Simulation summary

InY₂N (space group R3̄m, No. 166) / r²SCAN / room-temperature resistivity: 37.9 μΩ cm
GaIr₂Zn (space group Fm3̄m, No. 225) / rev-vdW-DF2 (remark: without LO-TO splitting) / highest optical phonon frequency at Γ: 220 cm^-1
Sn₄CuPd₂ (space group R3̄m, No. 166) / HSE (remark: without LO-TO splitting) / highest optical phonon frequency at Γ: 210 cm^-1
mercury(II) metavanadate (space group Amm2, No. 38) / r2SCAN+D3(BJ)-ATM / V/N: 17.4 Å³/atom [measured: HgV2O6 (Pbca): volume = 11.81 Å³/atom (diffraction)]
BiSeBr (space group P21/m), +2.25% shear strain between [010] and [100] / PBEsol+D3(BJ) / computed E_gap: 1.13 eV [measured: unstrained BiSeBr (Pnma): optical gap = 1.54 eV (light polarised E perpendicular to c)]
ordered Hf₀.₅Zr₀.₅PtGa₂ (space group Amm2, No. 38), at p = 16 GPa / HSE (remark: without LO-TO splitting) / highest optical phonon frequency at Γ: 294 cm^-1
FeRh4 (space group I4/m) / r²SCAN (remark: not the ground state) / mean density of states in a window of roughly ±0.4 eV centred on E_F: 1.063 states/eV per atom / spin polarization P close to the Fermi level: 9.81 % / max. Γ phonon freq. (computed cell): 232.3 cm^-1 / maximum local spin moment: 3.393 Bohr magnetons
copper thiophosphate (space group P4̄3m, No. 215) / vdW-DF3-opt1 / V/N: 17.0 Å³/atom [measured: Cu3PS4 (Pmn21): volume = 17.52 Å³/atom (diffraction)]